Simulation summary

Calculations on Nb$_{2}$CAs MAX phase with vdW-DF3-opt2 yield an incompressibility of 214 GPa. When Nb2CAs (P63/mmc) is measured, the bulk modulus is 224 GPa (MAX phase).

With r2SCAN0, we obtain for K2Hg3Sn2S8 (Aea2) a unit cell dimension a of 19.725 Å, a b of 9.987 Å and a c lattice constant of 8.554 Å. As measured, it has a = 19.563, b = 9.853, c = 8.467 Å (293 K, diffraction, on the paper's own axes).

With HSE06, we obtain for Au$_{2}$Sc (I4/mmm) a ΔH$_{f}$ of -0.85 eV/atom. In the lab, Au2Sc (I4/mmm) shows a formation enthalpy of -250.2 kJ/mol (high-temperature direct synthesis calorimetry).

Calculations on cubic NaClO$_{3}$ (r2SCAN-optimized structure) with RPA yield a ΔH$_{f}$ of -0.68 eV/atom. In experiments on it, the formation enthalpy is -365.8 kJ/mol (298 K).

Calculations on rhombohedral perovskite AlPrO$_{3}$ with r2SCANh yield a total (electronic + ionic) dielectric constant of 22.8. As measured, it has a static permittivity of 23.2 (at microwave frequency).

With LAK, we obtain for A15 V3Sn (Pm-3n) (remark: in its own antiferromagnetic order) a magnetic moment of 0.00 μ_B/atom.

With vdW-DF3-opt2, we obtain for PtTe (R-3m) a V/N of 23.1 Å3/atom. In experiments on it, the volume is 22.65 Å³/atom (diffraction).

With RPBE, we obtain for Ga$_{4}$Mn (Im-3m) a unit cell dimension a of 5.653 Å. In experiments on it, a = 5.596 Å (cubic PtHg4 type, 300 K, powder X-ray diffraction).